DFT results

compound  symmetry  system  method  remark  calculated VBM–CBM gap [eV]  experiment
Bi2TiO5  Cmc21  -  DFT (r2SCAN)  -  3.13  -
cesium platinum sulfide CsPt2S3  R-3m, No. 166  -  an optimally tuned hybrid with spin-orbit coupling  -  2.27  -
AgAsIn2Te2  I-4m2, No. 119  -  QSGW  -  0.71  -
neodymium bismuth oxide NdBiO3  R3c, No. 161  -  hybrid DFT (HSE06)  4f levels left out  4.25  -
Cd4TeSeS2  I-42m  -  hybrid DFT (HSE06)  -  1.56  -
La12Ni6Pb  Im-3  -  DFT (r2SCAN)  -  0.00  -
RbCOF3 (rubidium trifluoromethanolate)  P21/c, No. 14  -  HSE06+D3  -  8.25  -
Cs2AgZn(SCN)5  Pmn21  -  TASK  -  3.74  -
barium magnesium rhenium oxide Ba3MgRe2O9  P-3m1, No. 164  -  DFT (r2SCAN)  -  0.15  -
LaO6SbSn  P312, No. 149  -  DD-RSH-CAM with spin-orbit coupling  -  6.60  -
Zr9Mo4O3  P63/mmc  -  DFT (r2SCAN)  -  0.00  -
magnesium indium oxide MgIn10O16  R3m, No. 160  -  DD-r2SCANH with spin-orbit coupling  -  3.45  -
silver zinc gallium telluride AgZnGaTe3  C2221, No. 20  -  hybrid DFT (HSE06)  -  1.39  -
La4O4S2Te  Amm2, No. 38  -  hybrid DFT (HSE06)  -  2.50  -
BaN8Si6  Imm2, No. 44  -  DFT (r2SCAN)  -  3.78  -
K2SnO3  Cmc21  no spin  r2SCAN+rVV10  -  2.91  -
Ba4InBi4  P42/nmc  -  DFT (r2SCAN)  -  0.00  -
silver mercury oxide Ag2HgO2  P43212, No. 96  -  TASK  -  0.96  -
hafnium vanadium oxide HfVO4  C2/m, No. 12  -  DFT (r2SCAN)  -  1.03  -
Sr3Sn5O12  Ia-3d  -  DFT (r2SCAN)  -  0.00  -
platinum scandium oxide Pt2Sc2O7  Fd-3m, No. 227  -  DFT (r2SCAN)  -  2.18  -
Th2PbC  P63/mmc  -  DFT (r2SCAN)  -  0.00  -
KCuS  Pnma  -  hybrid DFT (HSE06)  -  2.94  -
NaCl-type gallium mononitride  -  -  DD-RSH-CAM with spin-orbit coupling  -  2.24  GaN (P63mc): band gap 3.39 eV (300 K)
In2Se  P-3m1  -  HSE06+D3  -  0.00  -
delafossite CuGaO2  R-3m  -  hybrid DFT (HSE06)  -  2.50  band gap 2.55 eV (powder, optical absorption)
Ca2LaSnN  P4/mmm  -  hybrid DFT (HSE06)  -  0.00  -
BaClS  Immm, No. 71  -  hybrid DFT (HSE06)  -  3.43  -
NiCrO4 (nickel(II) chromate)  Cmcm, No. 63  -  DFT (r2SCAN)  -  1.69  -
calcium molybdenum nitride Ca3MoN4  Pmn21, No. 31  -  DD-r2SCANH with spin-orbit coupling  -  4.34  -
LaSbO4  Pbcn  -  hybrid DFT (HSE06)  -  5.01  -
OTeZr  P4/nmm, No. 129  start: r²SCAN  GW (G₀W₀@r2SCAN)  -  1.48  -